Calculated properties

## InBiNa2Se4 (space group P2/m)
HSE06 results
computed minimum direct energy gap: 1.99 eV
computed fundamental gap including spin–orbit effects: 1.24 eV
computed direct gap E_g,dir with spin-orbit coupling included: 1.87 eV

## V2O3 (space group P1)
HSE06 results
computed minimum direct energy gap: 2.94 eV
experimental value: V2O3 (monoclinic, antiferromagnetic insulator, C2/c): band gap = 0.75 eV (single crystal, optical conductivity)

## Cs2RbTl3Br6 (space group C2/m)
r2SCAN+rVV10 results
computed minimum direct energy gap: 3.60 eV
computed fundamental gap including spin–orbit effects: 3.27 eV

## TiUBr6 (space group C2/m)
HSE06 results
computed minimum direct energy gap: 1.25 eV